First-principles data

Experiment gives unstrained SrZrSi2O7 (P21/c) a volume of 13.28 Å³/atom (295 K, diffraction). Within rigid-ion Morse (force field), monoclinic SrZrSi2O7 (space group No. 5) (+1% isotropic strain within the (001) plane) is found to have an average volume per atom of 13 Å3/atom.

In experiments on GaPO4 (P3121), the volume is 12.74 Å³/atom (293 K, diffraction). tetragonal GaPO4 (space group No. 82) was studied in HSE, where its average volume per atom equals 15 Å3/atom.

monoclinic Zr4CuPd3Al4 (space group No. 10) was studied in HSE, where its average volume per atom equals 17 Å3/atom.

orthorhombic SrNbO3 (space group No. 74) was studied in rSCAN (remark: doubtful: it includes the strain energy of another functional's geometry), where its formation energy equals -3.0 eV per atom.

Within r²SCAN, orthorhombic ordered K0.5Na2.5H2F (space group No. 65) is found to have a ρ of 1.844 g/cc, an average nearest-neighbour interatomic distance of 2.347 Å, a unit-cell parameter a of 4.950 Å, a unit-cell edge length b of 14.45 Å, a unit cell dimension c of 4.940 Å and a mean bond length at the K site for 6-fold coordination of 2.506 Å.

r-BN (+2% isotropic strain within the (0001) plane) was studied in rev-vdW-DF2, where its total energy per atom referenced to zero strain equals 22.57 meV/atom and its mean in-plane stress σ∥ (positive = tensile) equals 19.57 GPa.

Within PET-MAD-S 1.6 (machine-learned potential), cubic perovskite AgZnF3 is found to have a formation energy of -2.0 eV per atom.

triclinic Cu2GaBTe3Se (space group No. 1) was studied in PET-MAD-S 1.6 (machine-learned potential), where its transverse elastic wave velocity in the polycrystal equals 2.320 km s⁻¹ and its elastic Debye temperature θD equals 270.0 K.

Within PET-MAD-S 1.6 (machine-learned potential), tetragonal VZrTa2Ge2 (space group No. 107) is found to have a C11 of 169.2 GPa, a C12 of 174.4 GPa, a C13 of 82.63 GPa, a C33 of 325.3 GPa and a C44 of 57.42 GPa.

Within r²SCAN, tetragonal AgGaGeO4 (space group No. 82) is found to have a static k value of 7.

trigonal Cs6OTe2 (space group No. 164) was studied in r2SCAN+D3(BJ)-ATM, where its static k value equals 10.

rhombohedral FrBiBr6 (space group No. 148) was studied in HSE (remark: doubtful), where its hole effective mass (harmonic mean over directions) equals 2.918 m₀.

Ca2LaRuO6 (space group P-1) was studied in WC (remark: not the ground state; doubtful: it includes the strain energy of another functional's geometry), where its formation energy equals -2.5 eV per atom.

2H-YCuO2 (space group No. 194) was studied in PBE0, where its calculated min. direct gap equals 4.853 eV.

monoclinic MgAu2F8 (space group No. 12) (-4.5% isotropic strain within the (001) plane) was studied in r2SCAN+D3(BJ), where its calculated min. direct gap equals 2.398 eV.

B2 CoHf was studied in LDA, where its near-Fermi-level density of states (DOS, window half-width ≈ 0.4 eV) equals 1.084 states/eV per atom and its largest on-site spin moment equals 0.000 Bohr magnetons.